Simulation summary

## cesium potassium chromium telluride (CsK$_{2}$Cr$_{3}$Te$_{6}$) (space group C2/m), antiferromagnetic order between adjacent (001) planes
r2SCAN results
net spin moment: 0.00 μB/atom

## iron bromide (FeBr$_{2}$) (space group C2/m)
optB86b-vdW results
remark: not the ground state
net spin moment: 0.00 μB/atom
measured: FeBr2 (P-3m1): saturation moment per atom = 1.416 μB (in a saturating field, 4.2 K, magnetization above the metamagnetic transition at 3.15 T)

## Ta4NbC5 (space group I4/m)
SevenNet-l3i5 (machine-learned potential) results
compression modulus: 321 GPa

## C8H24Al2N2 (space group P21/c)
HSE06+D3 results
calculated minimum direct energy gap: 6.769 eV

## Ba-Ag-Pb-Ga compound BaAgPbGa$_{2}$ (space group Imm2)
PBEsol results
remark: doubtful: it relaxed to a cell whose proportions differ from the given one's by over 8%
volume per atom: 25.0 Å³/atom

## Ti-Au compound Ti$_{3}$Au$_{5}$ (space group P4/mmm), +2.25% shear deformation between [001] and [100]
PBEsol results
remark: doubtful: the run may have ended in a false, metastable or unconverged electronic or spin state
net spin moment: 0.00 μB/atom

## Zr-Os-Sn compound ZrOs$_{2}$Sn (space group Fm$\bar{3}$m)
r2SCAN results
crystallographic density D$_{x}$: 14.43 g/cc
mean distance to the closest neighbouring atom: 2.805 Å
unit cell dimension a: 6.477 Å
average Os-site bond length (8 nearest neighbors): 2.805 Å

## Nb$_{3}$TeI$_{7}$ (space group P3m1)
r²SCAN+D3(BJ) results
CBM effective mass: 0.91 m0

## KBi2NbS6 (space group C2/m)
r2SCAN results
calculated E$_{gap}$: 0.86 eV

## alpha-CaF$_{2}$, (110) plane strained biaxially by -1.5%
LDA results
calculated minimum direct energy gap: 7.178 eV
measured: unstrained CaF2 (Fm-3m): smallest direct gap = 12.1 eV (far-UV reflectance)

## niobium carbide (NbC) (space group Immm), fixed NbB cell
HSE06 results
calculated E$_{gap}$: 0.00 eV
measured: unstrained NbC (phase not stated): band gap = 0 eV (a metal, no gap)

## strontium titanium vanadium oxide (SrTiV$_{2}$O$_{8}$) (space group P$\bar{3}$m1), biaxially strained by +3.6% in the (11$\bar{2}$0) plane, cell otherwise fixed
r2SCAN results
E$_{strain}$: 18.36 meV atom⁻¹
mean in-plane stress (negative in compression): 5.461 GPa